First-principles data

At the LDA level, B2FeMn [Amm2] shows a net magnetization of 0.8 Bohr magnetons per atom. In the lab, B2FeMn (alloy, Pnma) shows a saturation moment per atom of 0.6816 μB (magnetometry).
According to HSE06, Al2CuRh3 [P4/mmm] has a calculated band-gap energy of 0.0 eV.
At the PBEsol level, AsCaLi [P-6m2] shows a K_0 of 45 GPa.
At the PBEsol level, Al2As2BP [P3m1] (external pressure of 3 GPa) shows an atomic volume of 18 Å3/atom.
According to r2SCAN, Mn5S2Te3 [R3m] (remark: not the ground state) has an atomic volume of 28 Å3/atom.
At the SevenNet-l3i5 (machine-learned potential) level, Ag4AuZr [P6/mmm] shows a Hill shear modulus of 22.86 GPa, a Hill-averaged Young's modulus of 63.25 GPa, a second-order elastic constant C11 of 137.8 GPa, a second-order elastic constant C12 of 80.91 GPa, a second-order elastic constant C13 of 50.92 GPa and a second-order elastic constant C33 of 172.4 GPa.
According to PET-OMat-S (machine-learned potential), GeS2 [I-42d] (at 4 GPa) has an atomic volume of 21 Å3/atom. In the lab, GeS2 (I-42d) at ambient pressure shows a volume of 22.88 Å³/atom (diffraction).
According to DD-r2SCANH, CaIn2O6Ti [R3] (external pressure of 3 GPa) has a calculated band-gap energy of 5.3 eV.